Computed values

crystal  space group  case  theory  theoretical VBM–CBM gap [eV]  observed
AgAsS₂  R-3m  -  GGA-PBE  0.3  AgAsS2 (phase not stated): band gap 2.08 eV (295 K, indirect, polarization perpendicular to crystal axis, indirect absorption edge)
AlB₂N₃  Cmc2₁  at 8 GPa  HSE06@PBE  5.8  -
Y₂Sc₃InN₆  C2/m  -  GGA-PBE  0.7  -
marcasite-type OsP2  Pnnm  +1.6% uniaxial strain along [010]  HSE03  1.3  unstrained OsP2 (Pnnm): band gap 1.13 eV (powder, 298 K, diffuse reflectance)